Computed values

KNa5O2S (Cm) was studied in PBEsol, where its cell volume per atom equals 21.4 Å³ per atom.

Cu1 Ru1 (P4mm) was studied in BLYP, where its cell volume per atom equals 13.8 Å³ per atom.

Within PET-OMat-S (machine-learned potential), Au1 Bi1 Ca2 (Fm-3m) (-0.75% biaxial strain in the (001) plane) is found to have a cell volume per atom of 27.5 Å³ per atom.

chalcopyrite CdSnSb<sub>2</sub> (+1.2% biaxial strain in the (100) plane) was studied in r2SCAN, where its cell volume per atom equals 35.3 Å³ per atom.

Al1 As1 Ga2 N2 (P3m1) was studied in SG4, where its cell volume per atom equals 14.2 Å³ per atom.

zinc-blende BP (F-43m) (-2% uniaxial strain along [110]) was studied in LDA, where its cell volume per atom equals 11.4 Å³ per atom. As measured, unstrained BP (F-43m) has a volume of 11.68 Å³/atom (diffraction).

Within rVV10, YPSe4 (P-1) is found to have a cell volume per atom of 27.3 Å³ per atom.

Within MS2, Ge2 Si1 (P-3m1) (+1.5% biaxial strain in the (0001) plane) is found to have a cell volume per atom of 22.4 Å³ per atom.

Hg2 Mg4 S3 Se3 (P3m1) was studied in LDA, where its cell volume per atom equals 24.4 Å³ per atom.

Within LAK, Pt2AgGa (P4/mmm) is found to have a cell volume per atom of 16.4 Å³ per atom.

Cl3 Mg1 Rb1 (Pm-3m) (-1% biaxial strain in the (110) plane) was studied in HSE06, where its cell volume per atom equals 25.0 Å³ per atom. Experiment gives unstrained Cl3 Mg1 Rb1 (P63/mmc) a volume of 25.54 Å³/atom (diffraction).

Within PBEsol, Ba1 Ca1 O4 (Cmmm) is found to have a cell volume per atom of 14.2 Å³ per atom.